InCu$_3$O$_2$ (indium copper oxide) (R$\bar{3}$m, #166) by DFT-PBE -> polycrystalline shear modulus in the Voigt-Reuss-Hill approximation 8.43 GPa, VRH-averaged elastic modulus E 23.85 GPa, elastic stiffness coefficient c$_{11}$ 64.74 GPa, elastic stiffness coefficient c$_{12}$ 37.09 GPa, elastic stiffness coefficient c$_{13}$ 39.37 GPa, elastic stiffness coefficient c$_{33}$ 59.33 GPa
In2GaS3, sheet by PBE0@PBE (remark: doubtful) -> ionization potential 7.09 eV
Cd3HgSTe2Se (Cm) by DFT-r2SCAN -> polycrystalline shear wave velocity 1.530 km s⁻¹, Debye temperature from elastic constants 163.1 K
NbWMo$_2$S$_8$ (niobium tungsten molybdenum sulfide) (P3m1, #156), neutral tungsten antisite on the molybdenum site (site 1 of 2), 36-atom supercell, referenced to the pure elements by MACE-MPA-0 (machine-learned potential) (remark: doubtful: it includes the strain energy of another functional's geometry) -> formation enthalpy 0.16 eV
InGaMgO$_4$ (indium gallium magnesium oxide) (R3m, #160), (11$\bar{2}$0) surface, d$_{slab}$ = 5.0 Å by PBE0 -> E$_{vac}$ − E$_{CBM}$ 3.25 eV
ordered AlSe$_{0.5}$S$_{0.5}$, 2D form by DFT-PBEsol (remark: doubtful) -> E$_{vac}$ − E$_{CBM}$ 3.62 eV
monoclinic rubidium potassium chloride RbK5Cl6 (C2/m, No. 12), (010) facet, 20.0 Å slab by DFT-PBE (remark: doubtful: it includes the strain energy of another functional's geometry) -> surface energy per unit area 0.26 J m⁻²
2H-SiC (P63mc), neutral C-on-Si antisite, 48-atom cell by DFT-PBE -> average outward movement of the atoms coordinating the defect site -0.216 Å, largest displacement of a host atom 0.222 Å
In$_3$Al$_3$As$_5$P (Cm, #8) by PET-OMAD-S (machine-learned potential) -> volume per atom 24.9 Å³/atom
hexagonal titanium diboride by DFT-PBE -> volume per atom 8.6 Å³/atom [observed: volume = 8.55 Å³/atom (diffraction)]
ordered Ga$_{0.8}$Al$_{0.2}$As$_{0.4}$Sb$_{0.6}$ (P1, #1) by DFT-PBE -> volume per atom 27.3 Å³/atom
Sc$_2$InN$_3$ (scandium indium nitride) (I4/mmm, #139), (110) surface, d$_{slab}$ = 6.7 Å by DFT (LDA) -> surface energy per unit area 1.27 J m⁻²
TiNbC$_2$ (titanium niobium carbide) (R$\bar{3}$m, #166) by DFT-r2SCAN -> lattice parameter a 3.121 Å, c lattice constant 15.26 Å
intermetallic PdAg$_2$ (C2/m, #12), (100) surface, d$_{slab}$ = 9.2 Å by DFT-PBEsol -> calculated energy gap 0.00 eV
dilithium carbonate (C2/m, #12) by DFT-PBE (remark: doubtful: it includes the strain energy of another functional's geometry) -> E$_f$ -1.80 eV per atom [observed: Li2CO3 (C2/c): formation enthalpy = -2.1003 eV/atom (298 K)]
ordered Sn$_{0.2}$Ge$_{0.8}$ (C2/m, #12), neutral tin antisite on the germanium site (site 2 of 4), Ge-rich environment, 30 atoms per supercell by r2SCAN+D3(BJ)-ATM (remark: doubtful: it includes the strain energy of another functional's geometry) -> formation enthalpy -0.11 eV
PdNi3Ge2Si2 (Pm), Bi substituting for Ge (next to 2 Ge, 4 Ni and 2 Pd), 25% Bi by DFT-PBE -> density of states N(E) averaged over approximately E$_F$ ± 0.4 eV 0.371 states/eV per atom
IrPtSi2 (P21/m) by optB88-vdW -> density of states N(E) averaged over approximately E$_F$ ± 0.2 eV 0.131 states/eV per atom
ordered TaAs$_{0.25}$P$_{0.75}$ (Cm, #8) by DFT-r2SCAN -> E$_f$ -0.91 eV per atom
WSeTe (P6$_3$mc, #186), 2D form, 1-layer-thick film by DFT (LDA) (remark: doubtful) -> E$_{vac}$ − E$_{CBM}$ 4.21 eV
TiCrCl$_6$ (titanium chromium chloride) (C2, #5) by rev-vdW-DF2 -> highest spin moment of any atom 2.990 Bohr magnetons
dinickel boride (I4/mcm, #140), neutral nickel antisite on the boron site, B-rich environment, 24 atoms per supercell by SevenNet-0 (machine-learned potential) -> formation enthalpy 2.29 eV
intermetallic TaW (Cmmm, #65), (100) surface, d$_{slab}$ = 6.4 Å by PW91 -> density of states N(E) averaged over approximately E$_F$ ± 0.2 eV 1.559 states/eV per atom
SbTe$_2$I (Pmma, #51), (001) surface, d$_{slab}$ = 17.0 Å by DFT-r2SCAN (remark: doubtful: it includes the strain energy of another functional's geometry) -> surface energy per unit area 0.14 J m⁻²
TaNbCTe (Imm2, #44), (100) surface, d$_{slab}$ = 4.8 Å by DFT-PBE -> density of states N(E) averaged over approximately E$_F$ ± 0.2 eV 0.848 states/eV per atom
manganese bismuthide (P6$_3$/mmc, #194), (10$\bar{1}$0) surface, d$_{slab}$ = 14.9 Å by rev-vdW-DF2 (remark: doubtful: it includes the strain energy of another functional's geometry) -> surface energy per unit area 0.89 J m⁻²
In$_3$Al$_2$GaN$_6$ (indium aluminum gallium nitride) (P31m, #157), neutral gallium antisite on the aluminum site, simulation box of 36 atoms by DFT-PBEsol -> average outward movement of the atoms coordinating the defect site 0.049 Å, largest displacement of a host atom 0.049 Å
CsAg$_3$S$_2$ (cesium silver sulfide) (C2/m, #12), (100) surface, d$_{slab}$ = 7.3 Å by DFT-r2SCAN (remark: doubtful: it includes the strain energy of another functional's geometry) -> surface energy per unit area 0.48 J m⁻²
Cu3Sn4O12 (Im-3), Ge substituting for Sn, 12.5% Ge by DFT-r2SCAN -> density of states N(E) averaged over approximately E$_F$ ± 0.4 eV 0.229 states/eV per atom, spin polarization ratio near the Fermi energy 88.60 %, net magnetic moment of the simulation cell (spin only) 2 Bohr magnetons, highest spin moment of any atom 0.227 Bohr magnetons
GeSi3O8 (Immm) by DFT-PBE -> ε$_s$ 13.0
BiSbTe$_3$ (P2/m, #10) by r2SCAN+D4 (remark: doubtful: the gap is so narrow that the bands may be inverted) -> harmonic average of the effective mass of holes over crystal directions 0.035 mₑ [observed: BiSbTe3 (R-3m): hole mass = 0.14 m_e (single crystal, cyclotron mass, field normal to sample surface, p-type metallic sample, Shubnikov-de Haas oscillations)]
intermetallic TiAl$_2$, thin (010)-oriented layer, ~12 Å thick, outermost Al replaced by Co by DFT (LDA) -> density of states N(E) averaged over approximately E$_F$ ± 0.2 eV 0.962 states/eV per atom